Crystal, Symmetry, System, Functional, Remark, Result, measured
B1 Li1 O4 Si1, "I4̄, No. 82", -, GW (G0W0 from HSE06), -, "calculated direct gap E_g,dir 10.76 eV", -
Ag3 Sn1, "P6₃/mmc, No. 194", -, PET-OMat-S (machine-learned potential), -, mean atomic volume 19 Å³ per atom, Ag3 Sn1 (Pmmn): volume = 18.49 Å³/atom (diffraction)
Ba1 F6 Zr1, "Fm3̄m, No. 225", on the lattice of SrZrF6, HSE06 hybrid DFT, -, "calculated direct gap E_g,dir 9.443 eV", -
Al1 Mo2, "P3̄m1, No. 164", -, DFT-LDA, -, heat of formation -0.2 eV/atom, -
H6 Mg1 Rb1 Rh1, "F4̄3m, No. 216", -, DFT (PBEsol), -, heat of formation -0.2 eV/atom, -
VNb2, I4/mmm, -, DFT (PBEsol), -, density of states N(E) averaged over approximately E_F ± 0.2 eV 1.552 states/eV per atom; average Fermi velocity 3.986 10⁵ m/s, -
TaCr2, Fd-3m, +2% uniaxial strain along [111], HSE06 hybrid DFT, without LO-TO splitting, highest Γ-point phonon frequency 412 1/cm, -
K1 Rb1 Te1, "F4̄3m, No. 216", -, DFT (PBEsol), -, conduction-band effective mass 0.29 m₀, -